{"formula": "BeZnSi2As4", "sg": "I-4", "case": "temperature: 300", "xc": "DFT (PBEsol)", "lattice thermal conductivity along the most conductive direction at 300 K from the Boltzmann transport equation with PBEsol [W m-1 K-1]": 36.52, "orientation-averaged κph at 300 K with all elements monoisotopic, from PBEsol Boltzmann transport [W m-1 K-1]": 36.61, "relative contribution of four-phonon processes to the scattering of heat-carrying modes at 300 K, from the Boltzmann transport equation with the PBEsol functional [%]": 10.0, "PBEsol BTE phonon MFP at 50% thermal conductivity accumulation at 300 K [nm]": 377.2, "a-axis lattice thermal conductivity at 300 K (BTE, PBEsol) [W m-1 K-1]": 36.52, "lattice thermal conductivity along the b axis at 300 K from the Boltzmann transport equation with PBEsol [W m-1 K-1]": 36.52}
{"formula": "Mo3Se3Br", "sg": "R-3", "case": "temperature: 300", "xc": "DFT (PBEsol)", "remark": "without scattering by electrons; metallic, and in good metals electrons carry most of the heat; the lattice part leaves out scattering by electrons, so may be too high", "lattice thermal conductivity along the most conductive direction at 300 K from the Boltzmann transport equation with PBEsol [W m-1 K-1]": 5.49, "orientation-averaged κph at 300 K with all elements monoisotopic, from PBEsol Boltzmann transport [W m-1 K-1]": 5.30, "a-axis lattice thermal conductivity at 300 K (BTE, PBEsol) [W m-1 K-1]": 5.12, "lattice thermal conductivity along the b axis at 300 K from the Boltzmann transport equation with PBEsol [W m-1 K-1]": 5.12, "lattice thermal conductivity κl parallel to c at T = 300 K from Boltzmann transport calculations with the PBEsol functional [W m-1 K-1]": 5.49}
{"formula": "chalcopyrite copper gallium ditelluride", "case": "temperature: 300", "xc": "DFT (PBEsol)", "lattice thermal conductivity along the most conductive direction at 300 K from the Boltzmann transport equation with PBEsol [W m-1 K-1]": 12.95, "orientation-averaged κph at 300 K with all elements monoisotopic, from PBEsol Boltzmann transport [W m-1 K-1]": 13.22, "relative contribution of four-phonon processes to the scattering of heat-carrying modes at 300 K, from the Boltzmann transport equation with the PBEsol functional [%]": 17.1, "PBEsol BTE phonon MFP at 50% thermal conductivity accumulation at 300 K [nm]": 188.3, "a-axis lattice thermal conductivity at 300 K (BTE, PBEsol) [W m-1 K-1]": 12.95, "lattice thermal conductivity along the b axis at 300 K from the Boltzmann transport equation with PBEsol [W m-1 K-1]": 12.95, "expt.": "thermal conductivity 0.064 W/(cm K) (chalcopyrite)"}
{"formula": "thallium palladium selenide TlPd2Se3", "sg": "P-3m1", "case": "temperature: 300", "xc": "DFT (PBEsol)", "remark": "without scattering by electrons", "lattice thermal conductivity along the most conductive direction at 300 K from the Boltzmann transport equation with PBEsol [W m-1 K-1]": 1.96, "orientation-averaged κph at 300 K with all elements monoisotopic, from PBEsol Boltzmann transport [W m-1 K-1]": 1.57, "a-axis lattice thermal conductivity at 300 K (BTE, PBEsol) [W m-1 K-1]": 1.96, "lattice thermal conductivity along the b axis at 300 K from the Boltzmann transport equation with PBEsol [W m-1 K-1]": 1.96, "lattice thermal conductivity κl parallel to c at T = 300 K from Boltzmann transport calculations with the PBEsol functional [W m-1 K-1]": 0.70}
{"formula": "monticellite (calcium magnesium orthosilicate)", "case": "temperature: 300", "xc": "DFT (PBEsol)", "lattice thermal conductivity along the most conductive direction at 300 K from the Boltzmann transport equation with PBEsol [W m-1 K-1]": 7.45, "orientation-averaged κph at 300 K with all elements monoisotopic, from PBEsol Boltzmann transport [W m-1 K-1]": 6.61, "relative contribution of four-phonon processes to the scattering of heat-carrying modes at 300 K, from the Boltzmann transport equation with the PBEsol functional [%]": 5.0, "PBEsol BTE phonon MFP at 50% thermal conductivity accumulation at 300 K [nm]": 25.3, "a-axis lattice thermal conductivity at 300 K (BTE, PBEsol) [W m-1 K-1]": 4.78, "lattice thermal conductivity along the b axis at 300 K from the Boltzmann transport equation with PBEsol [W m-1 K-1]": 7.45, "expt.": "thermal conductivity 3.31 W/(m K) (polycrystal, 98.3% dense, 308 K, steady state on a machined disk)"}
{"formula": "tetragonal silver gallium disulfide", "case": "temperature: 300", "xc": "DFT (PBEsol)", "lattice thermal conductivity along the most conductive direction at 300 K from the Boltzmann transport equation with PBEsol [W m-1 K-1]": 1.38, "orientation-averaged κph at 300 K with all elements monoisotopic, from PBEsol Boltzmann transport [W m-1 K-1]": 1.34, "relative contribution of four-phonon processes to the scattering of heat-carrying modes at 300 K, from the Boltzmann transport equation with the PBEsol functional [%]": 33.5, "PBEsol BTE phonon MFP at 50% thermal conductivity accumulation at 300 K [nm]": 15.4, "a-axis lattice thermal conductivity at 300 K (BTE, PBEsol) [W m-1 K-1]": 1.38, "lattice thermal conductivity along the b axis at 300 K from the Boltzmann transport equation with PBEsol [W m-1 K-1]": 1.38, "expt.": "thermal conductivity 1.5 W/(m K) (in the basal plane, 300 K)"}
{"formula": "lanthanum bismuth selenide LaBiSe", "sg": "P4/nmm", "case": "temperature: 300, grain: 20", "xc": "DFT (PBEsol)", "remark": "without scattering by electrons; metallic, and in good metals electrons carry most of the heat; the lattice part leaves out scattering by electrons, so may be too high", "lattice thermal conductivity along the most conductive direction at 300 K from the Boltzmann transport equation with PBEsol [W m-1 K-1]": 6.21, "orientation-averaged κph at 300 K with all elements monoisotopic, from PBEsol Boltzmann transport [W m-1 K-1]": 4.77, "a-axis lattice thermal conductivity at 300 K (BTE, PBEsol) [W m-1 K-1]": 6.21, "lattice thermal conductivity along the b axis at 300 K from the Boltzmann transport equation with PBEsol [W m-1 K-1]": 6.21, "lattice thermal conductivity κl parallel to c at T = 300 K from Boltzmann transport calculations with the PBEsol functional [W m-1 K-1]": 1.81}
{"formula": "silver scandium selenide AgScSe2", "sg": "P-3m1", "case": "temperature: 300", "xc": "DFT (PBEsol)", "lattice thermal conductivity along the most conductive direction at 300 K from the Boltzmann transport equation with PBEsol [W m-1 K-1]": 1.34, "orientation-averaged κph at 300 K with all elements monoisotopic, from PBEsol Boltzmann transport [W m-1 K-1]": 1.19, "relative contribution of four-phonon processes to the scattering of heat-carrying modes at 300 K, from the Boltzmann transport equation with the PBEsol functional [%]": 21.4, "PBEsol BTE phonon MFP at 50% thermal conductivity accumulation at 300 K [nm]": 2.2, "a-axis lattice thermal conductivity at 300 K (BTE, PBEsol) [W m-1 K-1]": 1.34, "lattice thermal conductivity along the b axis at 300 K from the Boltzmann transport equation with PBEsol [W m-1 K-1]": 1.34}
{"formula": "ZnIn2Te4 (zinc indium telluride)", "sg": "I-4", "case": "temperature: 300", "xc": "DFT (PBEsol)", "lattice thermal conductivity along the most conductive direction at 300 K from the Boltzmann transport equation with PBEsol [W m-1 K-1]": 2.78, "orientation-averaged κph at 300 K with all elements monoisotopic, from PBEsol Boltzmann transport [W m-1 K-1]": 2.72, "relative contribution of four-phonon processes to the scattering of heat-carrying modes at 300 K, from the Boltzmann transport equation with the PBEsol functional [%]": 11.0, "PBEsol BTE phonon MFP at 50% thermal conductivity accumulation at 300 K [nm]": 47.2, "a-axis lattice thermal conductivity at 300 K (BTE, PBEsol) [W m-1 K-1]": 2.78, "lattice thermal conductivity along the b axis at 300 K from the Boltzmann transport equation with PBEsol [W m-1 K-1]": 2.78, "expt.": "thermal conductivity 2.1 W/(m K) (300 K)"}
{"formula": "Pb2P2Se6", "sg": "P21/c", "case": "temperature: 300", "xc": "DFT (PBEsol)", "lattice thermal conductivity along the most conductive direction at 300 K from the Boltzmann transport equation with PBEsol [W m-1 K-1]": 0.48, "orientation-averaged κph at 300 K with all elements monoisotopic, from PBEsol Boltzmann transport [W m-1 K-1]": 0.42, "relative contribution of four-phonon processes to the scattering of heat-carrying modes at 300 K, from the Boltzmann transport equation with the PBEsol functional [%]": 17.0, "PBEsol BTE phonon MFP at 50% thermal conductivity accumulation at 300 K [nm]": 17.3, "a-axis lattice thermal conductivity at 300 K (BTE, PBEsol) [W m-1 K-1]": 0.41, "lattice thermal conductivity along the b axis at 300 K from the Boltzmann transport equation with PBEsol [W m-1 K-1]": 0.37}
{"formula": "MgSb2O4", "sg": "P4_2/mbc", "case": "temperature: 300", "xc": "DFT (PBEsol)", "lattice thermal conductivity along the most conductive direction at 300 K from the Boltzmann transport equation with PBEsol [W m-1 K-1]": 3.07, "orientation-averaged κph at 300 K with all elements monoisotopic, from PBEsol Boltzmann transport [W m-1 K-1]": 2.27, "relative contribution of four-phonon processes to the scattering of heat-carrying modes at 300 K, from the Boltzmann transport equation with the PBEsol functional [%]": 28.2, "PBEsol BTE phonon MFP at 50% thermal conductivity accumulation at 300 K [nm]": 5.1, "a-axis lattice thermal conductivity at 300 K (BTE, PBEsol) [W m-1 K-1]": 1.82, "lattice thermal conductivity along the b axis at 300 K from the Boltzmann transport equation with PBEsol [W m-1 K-1]": 1.82}
{"formula": "wolframite-type MgWO4", "sg": "P2/c", "case": "temperature: 300, grain: 20", "xc": "DFT (PBEsol)", "lattice thermal conductivity along the most conductive direction at 300 K from the Boltzmann transport equation with PBEsol [W m-1 K-1]": 9.62, "orientation-averaged κph at 300 K with all elements monoisotopic, from PBEsol Boltzmann transport [W m-1 K-1]": 7.01, "relative contribution of four-phonon processes to the scattering of heat-carrying modes at 300 K, from the Boltzmann transport equation with the PBEsol functional [%]": 5.0, "PBEsol BTE phonon MFP at 50% thermal conductivity accumulation at 300 K [nm]": 27.4, "a-axis lattice thermal conductivity at 300 K (BTE, PBEsol) [W m-1 K-1]": 6.37, "lattice thermal conductivity along the b axis at 300 K from the Boltzmann transport equation with PBEsol [W m-1 K-1]": 4.90}
{"formula": "GaAs (gallium monoarsenide)", "case": "temperature: 300", "xc": "DFT (PBEsol)", "lattice thermal conductivity along the most conductive direction at 300 K from the Boltzmann transport equation with PBEsol [W m-1 K-1]": 38.03, "orientation-averaged κph at 300 K with all elements monoisotopic, from PBEsol Boltzmann transport [W m-1 K-1]": 38.72, "relative contribution of four-phonon processes to the scattering of heat-carrying modes at 300 K, from the Boltzmann transport equation with the PBEsol functional [%]": 11.8, "PBEsol BTE phonon MFP at 50% thermal conductivity accumulation at 300 K [nm]": 242.1, "a-axis lattice thermal conductivity at 300 K (BTE, PBEsol) [W m-1 K-1]": 38.03, "lattice thermal conductivity along the b axis at 300 K from the Boltzmann transport equation with PBEsol [W m-1 K-1]": 38.03, "expt.": "thermal conductivity 45 W/(m K) (zincblende)"}
{"formula": "scandium indium sulfide Sc3InS6", "sg": "R3", "case": "temperature: 300", "xc": "DFT (PBEsol)", "lattice thermal conductivity along the most conductive direction at 300 K from the Boltzmann transport equation with PBEsol [W m-1 K-1]": 2.90, "orientation-averaged κph at 300 K with all elements monoisotopic, from PBEsol Boltzmann transport [W m-1 K-1]": 2.59, "relative contribution of four-phonon processes to the scattering of heat-carrying modes at 300 K, from the Boltzmann transport equation with the PBEsol functional [%]": 7.6, "PBEsol BTE phonon MFP at 50% thermal conductivity accumulation at 300 K [nm]": 40.8, "a-axis lattice thermal conductivity at 300 K (BTE, PBEsol) [W m-1 K-1]": 2.42, "lattice thermal conductivity along the b axis at 300 K from the Boltzmann transport equation with PBEsol [W m-1 K-1]": 2.42}
{"formula": "zircon (ZrSiO4)", "case": "temperature: 300, grain: 20", "xc": "DFT (PBEsol)", "lattice thermal conductivity along the most conductive direction at 300 K from the Boltzmann transport equation with PBEsol [W m-1 K-1]": 23.17, "orientation-averaged κph at 300 K with all elements monoisotopic, from PBEsol Boltzmann transport [W m-1 K-1]": 20.91, "relative contribution of four-phonon processes to the scattering of heat-carrying modes at 300 K, from the Boltzmann transport equation with the PBEsol functional [%]": 4.0, "PBEsol BTE phonon MFP at 50% thermal conductivity accumulation at 300 K [nm]": 51.5, "a-axis lattice thermal conductivity at 300 K (BTE, PBEsol) [W m-1 K-1]": 19.23, "lattice thermal conductivity along the b axis at 300 K from the Boltzmann transport equation with PBEsol [W m-1 K-1]": 19.23, "expt.": "thermal conductivity 0.0401 W/(cm K) (zircon, single crystal, in the basal plane, 318.7 K, natural crystal with some impurity)"}
{"formula": "greenockite (cadmium monosulfide)", "case": "temperature: 300", "xc": "DFT (PBEsol)", "lattice thermal conductivity along the most conductive direction at 300 K from the Boltzmann transport equation with PBEsol [W m-1 K-1]": 13.43, "orientation-averaged κph at 300 K with all elements monoisotopic, from PBEsol Boltzmann transport [W m-1 K-1]": 13.22, "relative contribution of four-phonon processes to the scattering of heat-carrying modes at 300 K, from the Boltzmann transport equation with the PBEsol functional [%]": 36.9, "PBEsol BTE phonon MFP at 50% thermal conductivity accumulation at 300 K [nm]": 134.3, "a-axis lattice thermal conductivity at 300 K (BTE, PBEsol) [W m-1 K-1]": 12.27, "lattice thermal conductivity along the b axis at 300 K from the Boltzmann transport equation with PBEsol [W m-1 K-1]": 12.27, "expt.": "thermal conductivity 14 W/(m K) (greenockite, in the basal plane)"}